First-principles data

When triclinic HgGe2Si2O7 (P-1) is calculated with HSE06 hybrid DFT, the ΔHf is -2.04 eV atom⁻¹.

We ran DD-r2SCANH with spin-orbit coupling on ZnSn2O3 (Imm2) and found that its Eg^dir − Eg (DD-r2SCANH) is 0.14 eV.

When Pd3B2 (R-3c) (spin-orbit: if heavy) is calculated with r2SCAN meta-GGA, the α²F-weighted log-average phonon energy from r2SCAN, including any correction for SOC is 16.6 meV and the electron–phonon coupling constant times mean square phonon energy (r2SCAN, including any spin–orbit correction) is 261 meV².

We ran r2SCAN meta-GGA on rhombohedral Y2Mo3O12 (R-3c) and found that its cell volume per atom is 21.7 Å³ per atom. Experimentally, Y2Mo3O12 (P-421m) has a volume of 16.54 Å³/atom (293 K, diffraction).

We ran r2SCAN meta-GGA on monoclinic Cu2O(SO4) (C2/m) and found that its volumetric mass density is 4.17 g/cm³, its energy relative to competing phases is 17 meV per atom and its atomization energy per atom is 4.21 eV atom⁻¹. Measurements on Cu2O(SO4) (C2/m) find a density of 4.171 g/cm³ (dolerophanite, 298 K, X-ray density, X-ray diffraction).

When gamma-Ca2SiO4 (Pnma) (temperature: 600) is calculated with Boltzmann equation in r2SCAN, the mean phonon thermal conductivity at 600 K calculated with the r2SCAN functional is 3.8 W/mK, the lowest directional κL at 600 K (r2SCAN, phonon BTE) is 2.83 W/mK, the lattice thermal conductivity anisotropy ratio κ_max/κ_min at 600 K (BTE, r2SCAN) is 1.63, the mean relative phonon linewidth at 600 K (BTE, r2SCAN) is 3.20 % and the fractional contribution of intermode tunnelling to κph at T = 600 K from the phonon Boltzmann equation in r2SCAN is 16.00 %.

When PbSe4 (P1) is calculated with r2SCAN+rVV10, the incompressibility is 20 GPa.

We ran r2SCAN meta-GGA on rhombohedral Sc2SbTe (R-3m) and found that its cell volume per atom is 25.6 Å³ per atom.

When orthorhombic ZnInSbTe (Pca21) is calculated with r2SCAN meta-GGA, the ΔHf is -0.38 eV atom⁻¹.

When Sn2AsTe (R-3m) is calculated with r2SCAN meta-GGA, the shear modulus of elasticity is 21 GPa and the E-modulus is 55 GPa.

We ran HSE06+D3 on tetragonal Li2SrGeTe4 (I-42m) and found that its calculated Eg is 0.59 eV.

When rhombohedral Bi4CuSnIr7Te3Se8 (R3) is calculated with r2SCAN meta-GGA, the calculated Eg is 0.36 eV.